[derived from displacements and Berry phases for the dielectric response (r²SCAN+U)] LiMnVF6 (P321, trigonal): mean polar phonon frequency = 214 cm^-1
[r2SCAN meta-GGA] Fe2Ni3 (I4/mmm), (001) surface: work function = 4.42 eV
[PBEsol, with HSE06's band energies] rock-salt BaO (Fm-3m, cubic): ambipolar electron-hole mobility = 17.7 cm²/Vs
[r²SCAN+rVV10] NaCl-type YAs: ρ = 5.56 g/cm3, energy relative to the most stable decomposition products = -294 meV atom⁻¹, atomization energy per atom = 5.53 eV per atom, N(E_F) = 0.08 per eV per atom; vs measured: density = 5.59 g/cm³ (cubic), cohesive energy = 1043 kJ/mol (heats of formation)
[r2SCAN meta-GGA] Ti6CN2 (P42/mnm, tetragonal): minimum over directions of the phonon-limited resistivity ρ at 300 K (r2SCAN, with SOC correction if any) = 20.19 μΩ cm
[r2SCAN meta-GGA] Sc3Al5O12 (Ia-3d, cubic), (110)-oriented surface: γ_surf = 2.19 J/m2
[DFT (PBEsol)] La4ThSb5 (I4/m, tetragonal), (310)-oriented surface: γ_surf = 0.62 J/m2
[r²SCAN+rVV10] BaS3 (P-421m, tetragonal): average volume per atom = 24.6 A^3/atom; vs measured: BaS3 (P21212): volume = 24.16 Å³/atom (diffraction)